Calculated properties

Formula	Symmetry	System	Functional	Remark	Result	measured
P4N6O	No. 58	selenium substituting for nitrogen (SeN) (3-fold site), substitution level 1/24	PBE0	-	calculated widest gap in the density of states around EF 2.475 eV; calculated E_LUMO − E_HOMO 1.660 eV; net spin magnetic moment per cell 1 Bohr magnetons; max. atomic spin moment ms 0.166 Bohr magnetons	-
Ag2WO4	Pnnm	Zn substituting for Ag (site 3 of 4), 1 in 16	r²SCAN+D3(BJ)-ATM	-	calculated widest gap in the density of states around EF 1.579 eV; calculated E_LUMO − E_HOMO 0.000 eV	undoped Ag2WO4 (β): optical gap = 2.93 eV (powder, UV-vis diffuse reflectance)
Ag2ZnGeS4	Pmn21	Hg substituting for Zn, 1 in 4	PBE0	-	calculated widest gap in the density of states around EF 2.435 eV; calculated E_LUMO − E_HOMO 2.435 eV	undoped Ag2ZnGeS4 (phase not stated): band gap = 2.5 eV (powder)
calcium silicofluoride (CaSiF6)	No. 148	-	r²SCAN+D3(BJ)-ATM	-	calculated widest gap in the density of states around EF 8.856 eV; calculated E_LUMO − E_HOMO 8.856 eV	-
molybdic oxide-II	-	-	RS-DDH	-	calculated widest gap in the density of states around EF 3.640 eV; calculated E_LUMO − E_HOMO 3.640 eV	MoO3 (orthorhombic alpha-MoO3, Pnma): band gap = 3.2 eV
h-boron nitride	No. 194	-	PBEsol0	-	calculated widest gap in the density of states around EF 6.166 eV; calculated E_LUMO − E_HOMO 6.166 eV	optical gap = 5.96 eV (luminescence excitation)
CsNa2P	Pmmn	Rb substituting for Cs, 1 in 8	DSH	-	calculated widest gap in the density of states around EF 1.294 eV; calculated E_LUMO − E_HOMO 1.294 eV	-
TiPtS4	No. 164	neutral titanium on the platinum site (TiPt), supercell of 36 atoms	HSE06+D3(BJ)	-	calculated widest gap in the density of states around EF 0.678 eV; calculated E_LUMO − E_HOMO 0.678 eV	-
cubic hafnium vanadate	No. 205	hydrogen substituting for oxygen (H(O)) (next to 2 V), substitution level 1/28	DD-r²SCANH	doubtful	calculated widest gap in the density of states around EF 2.866 eV	-
alpha-cristobalite aluminum orthophosphate	-	zinc substituting for aluminum (ZnAl), substitution level 1/4	GGA-PBEsol	-	calculated widest gap in the density of states around EF 5.227 eV; calculated E_LUMO − E_HOMO 0.000 eV	undoped AlPO4 (phase not stated): optical gap = 8.1 eV
Cu2HgSnS4	No. 121	-	MN15	-	calculated widest gap in the density of states around EF 2.176 eV; calculated E_LUMO − E_HOMO 2.176 eV	band gap = 0.83 eV (powder, UV/Vis/NIR diffuse reflectance)
LiFeAl2O6	C2/m	Mn substituting for Fe, 1 in 5	HSE	not the ground state	calculated widest gap in the density of states around EF 1.789 eV; calculated E_LUMO − E_HOMO 0.439 eV; net spin magnetic moment per cell 14 Bohr magnetons; max. atomic spin moment ms 2.860 Bohr magnetons	-